DFT results

At the hybrid DFT (HSE06) level, LaFeSi3 in Fmm2 shows a calculated energy band gap of 0.00 eV.
At the hybrid DFT (HSE06) level, orthorhombic BaSrCdAs2 in Cmc21 (-3% biaxial strain in (001), no Poisson relaxation) shows a calculated energy band gap of 1.30 eV.
At the hybrid DFT (HSE06) level, tetragonal Y2PtNi in P4/mmm shows a calculated energy band gap of 0.00 eV.
According to hybrid DFT (HSE06), rhombohedral NiPtBr6 in R-3 (remark: not the ground state) has a calculated energy band gap of 1.70 eV.
According to HSE06+D3(BJ), trigonal Sn2S2SeTe in P3m1 (+1% uniaxial strain parallel to [1-100]) has a calculated energy band gap of 0.00 eV.
At the SCAN+rVV10 level, tetragonal B7N4P3 in I-4m2 shows a calculated energy band gap of 1.05 eV.
At the hybrid DFT (HSE06) level, orthorhombic NbV3Ni8 in Immm (+1% biaxial strain in (001), no Poisson relaxation) shows a calculated energy band gap of 0.00 eV.
At the hybrid DFT (HSE06) level, orthorhombic LaLuAg2Cu2Zn6 in Imm2 (biaxially strained by -0.8% in the (010) plane) shows a calculated energy band gap of 0.00 eV.
According to hybrid DFT (HSE06), tetragonal Sc3InN4 in P4/mmm (+1.5% uniaxial strain parallel to [001]) has a calculated energy band gap of 1.40 eV.
At the rev-vdW-DF2 level, hexagonal TaAu2Al in P63/mmc (lattice fixed to that of ZrAu2Al) shows a calculated energy band gap of 0.00 eV.
At the mBJ level, zinc blende SiGe in F-43m (+3.6% biaxial strain in (111), no Poisson relaxation) shows a calculated energy band gap of 0.76 eV. Experimentally, Si0.5Ge0.5 (alloy, amorphous) has an optical gap of 1.45 eV (film, hydrogenated a-Si,Ge:H, about 50 at.% Ge, glow discharge, Tauc plot).
At the SOGGA11 level, FeSi-type RuSi in P213 (+1% uniaxial strain parallel to [110]) shows a calculated energy band gap of 0.16 eV. Experimentally, unstrained RuSi (P213) has a band gap of 0.26 eV (electrical transport).
According to PBE0-1/3, orthorhombic Mg3ZnO4 in Cmmm has a calculated energy band gap of 6.88 eV.
According to WC, BaCuSn in P-6m2 has a calculated energy band gap of 0.00 eV.
At the PBEsol+DMFT level, rhombohedral ScFeB2O6 in R-3 (remark: not the ground state) shows a calculated energy band gap of 4.47 eV.
According to DFT (LDA), trigonal B3GaSb4 in P3m1 has a calculated energy band gap of 0.00 eV.
According to hybrid DFT (HSE06), BaCu4As2 in Cmmm (+2.4% biaxial strain in the (100) plane, other dimensions held) has a calculated energy band gap of 0.00 eV.
At the hybrid DFT (HSE06) level, rhombohedral ScAlN2 in R3m (-3% biaxial strain in (11-20), no Poisson relaxation) shows a calculated energy band gap of 4.14 eV.
At the DFT (r2SCAN) level, tetragonal Li2AgBiS4 in I-42m shows a calculated energy band gap of 0.69 eV.
According to DFT (LDA), monoclinic ZnGeO3 in C2/c has a calculated energy band gap of 1.93 eV.
At the hybrid DFT (HSE06) level, orthorhombic VW3CN3 in Pmm2 shows a calculated energy band gap of 0.00 eV.
At the hybrid DFT (HSE06) level, monoclinic MgCu2GeSeTe3 in Cm (lattice fixed to that of MgCu2SiSeTe3) shows a calculated energy band gap of 1.04 eV.
At the hybrid DFT (HSE06) level, tetragonal TiMoSb in I4mm shows a calculated energy band gap of 0.00 eV.
According to DFT (PBEsol), orthorhombic LiAl3 in Cmmm (lattice fixed to that of ZnAl3) has a calculated energy band gap of 0.00 eV.